Computed values

SnC5Si2 [I-4]; DFT (LDA); calculated band-gap energy 0.89 eV
ZrNb2Co4Ge4 [Immm]; DFT-PBEsol; calculated band-gap energy 0.00 eV
Sr2P2O7 [C2/m]; DFT-PBEsol; calculated band-gap energy 4.93 eV
Zr4AuGe [P4/mcc]; HSEsol; calculated band-gap energy 0.00 eV
PdNiAu6(100) surface [I4/mmm], 6.0 Å film; HISS; calculated band-gap energy 0.00 eV
ZrCu2Ga(110) surface [Fm-3m], 8.7 Å film; DFT-HSE06; calculated band-gap energy 0.00 eV
Li2CdGeS4 [Pmn21], (110) surface, 10.2 Å film; HSEsol; calculated band-gap energy 3.65 eV; vs measured: bulk Li2CdGeS4 (Pmn21): optical gap 3.1 eV (at an unstated temperature, by diffuse reflectance)
GaSn2Sb [I-42d]; HSEsol; calculated band-gap energy 0.00 eV
Co4NiCu2 [C2/m]; DFT-HSE06; calculated band-gap energy 0.00 eV
cubic BP(110) surface, 14.4 Å film; DFT-HSE06; calculated band-gap energy 1.18 eV; vs measured: bulk BP (F-43m): band gap 2.0 eV (300 K)
Nb2BAs [P63/mmc]; DFT-HSE06; calculated band-gap energy 0.00 eV
Y2OBr2 [C2/m], 2D form, 1 layer; rVV10; calculated band-gap energy 0.00 eV
Sc2ZrN2(11-20) surface [R-3m], 6.4 Å film; DFT-r2SCAN; calculated band-gap energy 0.00 eV
Mg12Zn2InGa3 [P-6]; DFT-r2SCAN; calculated band-gap energy 0.00 eV
Ra2PdO3 [Immm], (001) surface, 6.7 Å film; DFT-HSE06; calculated band-gap energy 1.61 eV
LaPtGe3(100) surface [P2/m], 17.0 Å film; DFT-HSE06; calculated band-gap energy 0.00 eV
Sc6As3Sb2Bi [C2/m]; LDA (VWN); calculated band-gap energy 0.00 eV
Ag2GaBS4(100) surface [I-4], 13.7 Å film; DFT-r2SCAN; calculated band-gap energy 1.51 eV
CoPt2Ni4(100) surface [C2/m], 8.4 Å film; HISS; calculated band-gap energy 0.00 eV
HfZr2TiN4(110) surface [P4mm], 9.0 Å film; DFT-HSE06; calculated band-gap energy 0.00 eV
In3Al2GaAs3Sb3 [P31m]; DFT-HSE06; calculated band-gap energy 0.60 eV
Mg3WN4 [C2/m]; DFT-HSE06; calculated band-gap energy 2.99 eV
YLuO3 [R3c], (11-20) surface, 11.4 Å film; WC; calculated band-gap energy 3.36 eV
MnNi5(10-10) surface [P-62m], 11.1 Å film; optB88-vdW; calculated band-gap energy 0.00 eV
RuAl6Si2(10-10) surface [P-62m], 5.8 Å film; PBEsol+DMFT; calculated band-gap energy 0.00 eV
Fe2ZnAl [I-4m2]; mBEEF; calculated band-gap energy 0.00 eV
Pd3AuSn6 [R-3m], (11-20) surface, 4.4 Å film; r2SCAN+SOC; calculated band-gap energy 0.00 eV
SrCaNI(11-20) surface [R-3m], 7.7 Å film; HISS; calculated band-gap energy 2.25 eV
Al2Se5 [C2/m], 2D form, 4 layers; TASK; calculated band-gap energy 2.06 eV
CoNi2InSb(11-20) surface [P-6m2], 8.2 Å film; SCAN+rVV10; calculated band-gap energy 0.00 eV
Sc2GaAlN4 [P1]; DFT-HSE06; calculated band-gap energy 2.15 eV
Mo2CoB2(100) surface [Immm], 11.0 Å film; DFT-HSE06; calculated band-gap energy 0.00 eV